formula & symmetry & case & experiment & theory & theoretical smallest direct gap [eV] \\
\hline
α-cristobalite SiO2 & P41212 & (001) surface, 5.3 Å film & bulk SiO2 (P42/mnm): optical gap = 8.75 eV (single crystal, 290 K, optical absorption threshold) & PBE+D3 & 3.393 \\
SiCO₄ & C222₁, No. 20 & (1 1 0) surface, 4.4-Å-thick slab & - & HSE06@PBE & 8.567 \\
cadmium chloride CdCl₂ & P4̄m2, No. 115 & 2D slab, 4 ML & bulk CdCl2 (R-3m): band gap = 6.4 eV (single crystal, near-normal-incidence reflectance) & PBEsol+D3(BJ) & 3.024 \\
rocksalt PbSe & Fm3̄m, No. 225 & (0 0 1) surface, 12.2-Å-thick slab & bulk PbSe (rocksalt, Fm-3m): smallest direct gap = 0.29 eV (300 K, direct) & HSE03 & 1.199 \\
lithium aluminum oxide LiAlO₂ & P4₁2₁2, No. 92 & (0 0 1) surface, 6.3-Å-thick slab & - & HSE06@PBE & 5.483 \\
Si-I & - & (1 1 1) surface, H-terminated 12.5 Å slab & bulk Si (diamond, Fd-3m): smallest direct gap = 3.4 eV (approximate) & PBE0@PBE & 3.114 \\
Janus SnSSe & P3m1 & sheet, 3 layers & - & PBE+D3(BJ) & 1.020 \\
monoclinic In₂Ge₂O₇ & - & - & band gap = 4.43 eV & DFT (PBEsol) & 1.540 \\